formula  symmetry  system  expt.  method  remark  result
AlVO4  F-43m  -2% biaxial strain in the (001) plane  -  MS2  -  V/N 20.9 A^3/atom
Zn3AsI3  Pm, monoclinic  -  -  MS-PBEl  -  CBM effective mass 0.16 m₀
BeCdSnSiP4  I-4, tetragonal  -  -  r²SCAN  without LO-TO splitting  highest optical phonon frequency at Γ 506 1/cm
CaGa2Bi2O7  R32  -  -  PBEsol+D3(BJ)  -  CBM effective mass 0.91 m₀
Zr2TiTe6  C2/m  -  -  HSE06  -  calculated energy band gap 0.00 eV
In4PSb3  R3m, rhombohedral  -  -  PBEsol  without LO-TO splitting  highest optical phonon frequency at Γ 291 1/cm
HfPt2Si2  I4/mmm  -  -  PET-OMat-S (machine-learned potential)  -  elastic modulus C11 35.16 GPa; elastic modulus C12 344.2 GPa; elastic modulus C13 152.0 GPa; elastic modulus C33 294.2 GPa; elastic modulus C44 45.40 GPa
Al5N2P3  R3m, rhombohedral  -  -  PET-OMAD-S (machine-learned potential)  without LO-TO splitting  highest optical phonon frequency at Γ 681 1/cm
Na2SrSiO4  I-42m, tetragonal  -  -  HSE06  -  CBM effective mass 0.43 m₀
HfPtCuIn  F-43m, cubic  -  -  PET-OMat-S (machine-learned potential)  -  V/N 17.3 A^3/atom
Ga7P4Sb3  R3m, rhombohedral  -  -  r²SCAN  -  heat of formation -0.31 eV per atom
Ti2WCu  P4/mmm, tetragonal  -  -  EAM (force field)  doubtful: it relaxed to a cell whose proportions differ from the given one's by over 8%  V/N 15.8 A^3/atom
Gd2Si2O7  C2/m, monoclinic  +1.5% (100) biaxial strain, out-of-plane dimension fixed  -  mTASK  -  total magnetic moment per atom 1.27 Bohr magnetons per atom
Y5P  C2/m  -  -  HSE06  -  DOS within ~0.4 eV of EF 1.008 states/eV per atom
MgAg2Cu  I4/mmm  -  -  PBEsol  -  elastic modulus C13 91.71 GPa; elastic modulus C33 112.9 GPa; elastic modulus C44 58.25 GPa; Poisson's ratio (Voigt–Reuss–Hill average) 0.353; vL (polycrystal) 4.238 km/s; speed of sound (shear waves, polycrystal) 2.022 km/s
ScGaZnO4  R3m, rhombohedral  +1.5% isotropic strain within the (0001) plane  -  r²SCAN  -  static relative permittivity 15.4
SrMoS4  I41/a, tetragonal  -  -  PBEsol  -  V/N 25.1 A^3/atom
SnHfO3  R3m, rhombohedral  R3c before relaxation  -  PBEsol  -  average ε∞ 5.823; n_avg (long-wavelength limit, mean over directions) 2.413; optical birefringence (extraordinary minus ordinary) -0.086
Hf2TiN  P63/mmc, hexagonal  -  -  r2SCAN+rVV10  -  V/N 16.0 A^3/atom
Zr2Se  P63/mmc, hexagonal  -  Zr2Se (Pnnm): volume 19.98 Å³/atom (diffraction)  vdW-DF3-opt1  -  V/N 21.3 A^3/atom
Sc3PdO  I4/mcm, tetragonal  -  -  r2SCAN+rVV10  -  DOS within ~0.2 eV of EF 0.822 states/eV per atom
RuAsSe  P21/c, monoclinic  -  -  r²SCAN  -  heat of formation -0.49 eV per atom
Fe5NiGa2  I4/mmm, tetragonal  -3% isotropic strain within the (100) plane  -  PBEsol+SOC  -  total magnetic moment per atom 1.46 Bohr magnetons per atom
Pr2Co3CuB4  C222  -  -  PBEsol  -  total magnetic moment per atom 0.43 Bohr magnetons per atom
Cu2CdSnSe2Te2  Fmm2, orthorhombic  -  -  PBEsol  -  heat of formation -0.24 eV per atom
LiBGeO4  I-4  -  -  HSE06  -  calculated energy band gap 6.85 eV
MgTiRuIr  F-43m, cubic  -1% isotropic strain within the (111) plane  -  PET-MAD-S 1.6 (machine-learned potential)  without LO-TO splitting  highest optical phonon frequency at Γ 338 1/cm
InGeTe2  R-3m  -  -  vdW-DF  -  DOS within ~0.2 eV of EF 0.522 states/eV per atom; avg. Fermi velocity vF 6.155 10⁵ m/s
LaZnPO  R-3m, rhombohedral  -  -  r²SCAN  -  heat of formation -2.09 eV per atom
ZrNbGaC  P-6m2, hexagonal  -  -  PBEsol  -  elastic modulus C33 257.8 GPa; elastic modulus C44 117.2 GPa; Poisson's ratio (Voigt–Reuss–Hill average) 0.254; vL (polycrystal) 6.390 km/s; speed of sound (shear waves, polycrystal) 3.670 km/s; Debye temperature from elastic constants 489.7 K
ZrSi2Ge  I4/mmm, tetragonal  keeping the ZrGa2Ge lattice  -  HSEsol  -  DOS within ~0.2 eV of EF 0.471 states/eV per atom; avg. Fermi velocity vF 6.169 10⁵ m/s
Mg2HgZn2S5  R3m  -  -  PBEsol  -  orientationally averaged effective hole mass (harmonic average) 0.446 m₀; isotropic shear modulus μ (Hill approximation) 21.35 GPa; Young's modulus (Voigt–Reuss–Hill average) 57.69 GPa; elastic modulus C11 97.74 GPa; elastic modulus C12 46.86 GPa